At the HSE03 level, a P dopant on an O site in Ba2TiSnO6 (Fm-3m, cubic) (1 of 24 replaced) (remark: doubtful: the run may have ended in a false, metastable or unconverged electronic or spin state) shows a calculated largest gap near EF of 1.912 eV and a calculated E_gap (HOMO-LUMO) of 0.000 eV.

At the LC-ωPBE level, a neutral vacancy on the Ba sublattice in Ba2LaRuO6 (R-3, rhombohedral) (30 atoms per supercell) (remark: not the ground state; doubtful) shows a calculated largest gap near EF of 4.774 eV.

According to HSE06, a neutral vacancy on the Se sublattice (next to 2 As) in BaAs2Te2Se6 (P-1, triclinic) (33 atoms per supercell) has a calculated largest gap near EF of 0.638 eV and a calculated E_gap (HOMO-LUMO) of 0.638 eV.

At the HSE06 level, a W dopant on a Bi site in BaBi2O6 (Fddd, orthorhombic) (1 of 8 replaced) shows a calculated largest gap near EF of 2.092 eV and a calculated E_gap (HOMO-LUMO) of 0.000 eV. Experiment gives undoped BaBi2O6 (PbSb2O6 type, P-31m) a band gap of 1.93 eV.

According to r²SCAN, a Cd dopant on a Ta site in trirutile MgTa2O6 (1 of 8 replaced) (remark: doubtful: the moment doesn't fit the electron count, so bands are partly filled on this k-mesh) has a calculated largest gap near EF of 3.092 eV and a calculated E_gap (HOMO-LUMO) of 0.000 eV. In the lab, undoped MgTa2O6 (P42/mnm) shows a band gap of 4.28 eV (absorption edge in optical transmission).

According to PBEsol, Hg substituting for Cd (next to 3 S and 1 Te) in MgCd2STe2 (P3m1) (1 in 8) has a calculated largest gap near EF of 0.244 eV and a calculated E_gap (HOMO-LUMO) of 0.244 eV.

According to HISS, an As dopant on an O site (3-fold site) in Ba3WO6 (C2/m, monoclinic) (1 of 24 replaced) has a calculated largest gap near EF of 2.061 eV, a calculated E_gap (HOMO-LUMO) of 2.061 eV, a net magnetic moment of the simulation cell (spin only) of 1 μ_B and a maximum local spin moment of 0.531 μ_B.

According to r²SCAN, neutral Si on the Ti site in TiSiO4 (F-43m, cubic) (24 atoms per supercell) has a calculated largest gap near EF of 4.092 eV and a calculated E_gap (HOMO-LUMO) of 4.092 eV.

At the HSE06 level, a Cs dopant on a Rb site in alpha-RbN3 (1 of 8 replaced) shows a calculated largest gap near EF of 5.504 eV and a calculated E_gap (HOMO-LUMO) of 5.504 eV.

According to r²SCAN+SOC, a Gd dopant on an Ag site in chalcopyrite AgInTe2 (1 of 8 replaced) has a calculated largest gap near EF of 0.349 eV and a calculated E_gap (HOMO-LUMO) of 0.000 eV. Measurements on undoped AgInTe2 (I-42d) find a band gap of 1.0 eV (bulk).

According to HSE06, a neutral Al interstitial in Ga3Al3PAs5 (Pm) (24-atom cell) has a calculated largest gap near EF of 0.805 eV and a calculated E_gap (HOMO-LUMO) of 0.000 eV.

According to DD-r²SCANH, ZnTe (F-43m, cubic) has a calculated largest gap near EF of 2.420 eV and a calculated E_gap (HOMO-LUMO) of 2.420 eV. In experiments on it, the band gap is 2.26 eV.

At the r²SCAN level, Co substituting for Ni in NiC2O4 (P21/c) (1 in 4) (remark: not the ground state) shows a calculated largest gap near EF of 1.888 eV and a calculated E_gap (HOMO-LUMO) of 1.888 eV.

According to HSEsol, a Te dopant on an I site in a sheet of Ca2MnI6 (1 of 24 replaced) has a calculated largest gap near EF of 2.537 eV, a calculated E_gap (HOMO-LUMO) of 1.180 eV, a net magnetic moment of the simulation cell (spin only) of 19 μ_B and a maximum local spin moment of 4.555 μ_B.

According to B3PW91, Cr substituting for Al (6-fold site) in sillimanite (Al2SiO5) (Pnma) (1 in 8) has a calculated largest gap near EF of 5.227 eV, a calculated E_gap (HOMO-LUMO) of 5.227 eV, a net magnetic moment of the simulation cell (spin only) of 3 μ_B and a maximum local spin moment of 2.848 μ_B. Experiment gives undoped Al2SiO5 (Pnma) a band gap of 9.1 eV (single crystal, XPS valence edge plus core-level electron energy loss onset).

According to HSE06, a Zn dopant on an Al site in YAlO3 (Pnma, orthorhombic) (1 of 8 replaced) has a calculated largest gap near EF of 6.384 eV, a calculated E_gap (HOMO-LUMO) of 0.831 eV, a net magnetic moment of the simulation cell (spin only) of 1 μ_B and a maximum local spin moment of 0.179 μ_B.

At the PBEsol level, Mn substituting for Cr in Na3CrH6 (R-3) (1 in 7) shows a calculated largest gap near EF of 1.122 eV and a calculated E_gap (HOMO-LUMO) of 0.186 eV.

At the HSE06 level, an I dopant on a S site (site 1 of 2) in Zn3S2Te (P3m1, trigonal) (5.56% I substitution) shows a calculated largest gap near EF of 1.166 eV and a calculated E_gap (HOMO-LUMO) of 0.000 eV.

According to GW (G₀W₀@r²SCAN), cubic ZnO2 has a calculated largest gap near EF of 5.148 eV and a calculated E_gap (HOMO-LUMO) of 5.148 eV. Experimentally, ZnO2 (Pa-3) has a band gap of 4.6 eV (nanostructure, optical absorption).

At the HSE06 level, ordered PbS0.5Se0.5 (Pm, monoclinic) shows a calculated largest gap near EF of 0.819 eV and a calculated E_gap (HOMO-LUMO) of 0.819 eV. Experiment gives PbS0.5Se0.5 (alloy, Fm-3m) a band gap of 0.33 eV (300 K).

According to HSE06, a Mo dopant on a vanadium site in NaCaVO4 (Cmcm, orthorhombic) (1 of 4 replaced) has a calculated largest gap near EF of 3.428 eV, a calculated E_gap (HOMO-LUMO) of 1.755 eV, a net magnetic moment of the simulation cell (spin only) of 1 μ_B and a maximum local spin moment of 0.509 μ_B.

According to HSE06+D3(BJ), Bi2InSb3Te9 (P3m1, trigonal) has a calculated largest gap near EF of 0.421 eV and a calculated E_gap (HOMO-LUMO) of 0.421 eV.

At the r²SCAN+D3(BJ)-ATM+SOC level, an In dopant on an Al site in ordered Sc0.5Ga0.25Al0.25N (I-4, tetragonal) (1 of 4 replaced) shows a calculated largest gap near EF of 3.168 eV and a calculated E_gap (HOMO-LUMO) of 3.168 eV.

At the SCAN+rVV10 level, CdIn2S2Se2 (C2) shows a calculated largest gap near EF of 1.562 eV and a calculated E_gap (HOMO-LUMO) of 1.562 eV. Measurements on CdIn2S2Se2 (phase not stated) find a band gap of 1.95 eV (298 K).

According to r²SCAN, Bi substituting for Te in KHgTlTe (F-43m) (1 in 8) has a calculated largest gap near EF of 0.995 eV and a calculated E_gap (HOMO-LUMO) of 0.000 eV.

At the r²SCAN+D3(BJ)-ATM level, a Cl dopant on an O site (5-fold site) in KNbO3 (Amm2, orthorhombic) (1 of 24 replaced) shows a calculated largest gap near EF of 2.033 eV and a calculated E_gap (HOMO-LUMO) of 0.000 eV.

According to HSE06, Ga7P3As3Sb (Imm2) has a calculated largest gap near EF of 1.302 eV and a calculated E_gap (HOMO-LUMO) of 1.302 eV.

At the HSE06 level, an As dopant on a S site (site 2 of 2) in Pb7S3Se4 (C2/m, monoclinic) (1 of 9 replaced) shows a calculated largest gap near EF of 0.613 eV and a calculated E_gap (HOMO-LUMO) of 0.000 eV.

At the DD-PBE0 level, CsRb2MgBr5 (Immm) shows a calculated largest gap near EF of 6.708 eV and a calculated E_gap (HOMO-LUMO) of 6.708 eV.

According to HSE06, ordered InP0.5As0.5 (Pmm2, orthorhombic) has a calculated largest gap near EF of 0.825 eV and a calculated E_gap (HOMO-LUMO) of 0.825 eV.

At the HISS+SOC level, a Bi dopant on an As site (site 3 of 5) in ordered In0.5Ga0.5P0.375As0.625 (Pm, monoclinic) (1 of 10 replaced) shows a calculated largest gap near EF of 0.999 eV and a calculated E_gap (HOMO-LUMO) of 0.999 eV.

At the HSEsol level, AlBAs2 (P1, triclinic) shows a calculated largest gap near EF of 1.224 eV and a calculated E_gap (HOMO-LUMO) of 1.224 eV.